Hf<sub>2</sub>Mo<sub>3</sub>Si<sub>4</sub> [P2<sub>1</sub>/c], (010) surface, slab thickness = 10.0 Å / vdW-DF3-opt2 / near-Fermi-level density of states (DOS, window half-width ≈ 0.2 eV) 0.566 states/eV per atom
PbSnO<sub>3</sub> [R-3], bismuth at the tin position (Bi<sub>Sn</sub>), 1-in-8 replacement / r2SCAN+rVV10 / calculated largest E<sub>g</sub> near the Fermi energy 1.535 eV / calculated energy separation between the highest filled and lowest empty states 0.323 eV; vs lab value: undoped PbSnO3 (Fd-3m): band gap = 2.8 eV (powder, UV-vis diffuse reflectance)
Zr3V2C5 [R-3m], neutral Zr vacancy (site 1 of 2), 40-atom cell / HSE12s / near-Fermi-level density of states (DOS, window half-width ≈ 0.4 eV) 0.278 states/eV per atom
cubic CaZrF<sub>6</sub>, (001) surface, slab thickness = 12.8 Å / r2SCAN+D3(BJ) / calculated energy band gap 7.3 eV